{"compound": "Yb3Ag2HgGe3", "space_group": "Cm", "method": "hybrid DFT (HSE06)", "density of states within about 0.4 eV of the Fermi level [states/eV per atom]": 0.560}
{"compound": "MgPb3Sn2S6", "space_group": "#156", "system": "in the unit cell of MgPb3Sn2Se6", "method": "DFT (LDA)", "computed band gap [eV]": 0.83}
{"compound": "C2HgN2O2", "space_group": "Cmce", "system": "at 1.5 GPa", "method": "CAM-B3LYP", "computed band gap [eV]": 8.00, "experiment": "C2HgN2O2 (Cmce) at ambient pressure: optical gap 4.4 eV (optical measurement)"}
{"compound": "La6HfSc2", "space_group": "C2/m", "method": "DFT (PBEsol)", "lattice constant a [Å]": 11.58, "lattice constant b [Å]": 10.35, "lattice constant c [Å]": 4.923, "density [g/cm³]": 6.852, "mean distance to the nearest neighbour [Å]": 3.385}
{"compound": "AgTaO3 (silver tantalate)", "space_group": "#12", "method": "LAK", "median energy of the optical transitions [eV]": 7.825}
{"compound": "Ta2MoSe4Te2", "space_group": "#156", "system": "+4.5% (0001) biaxial strain", "method": "HSE12s+SOC", "density of states within about 0.2 eV of the Fermi level [states/eV per atom]": 0.445}
{"compound": "BSe (boron monoselenide)", "space_group": "#166", "system": "at a pressure of 2 GPa", "method": "r2SCAN+D3(BJ)", "hole mass (harmonic mean over directions) [m_e]": 0.474}
{"compound": "TiMoCo", "space_group": "#156", "method": "MACE-MPA-0 (machine-learned potential)", "energy of formation [eV per atom]": 0.07}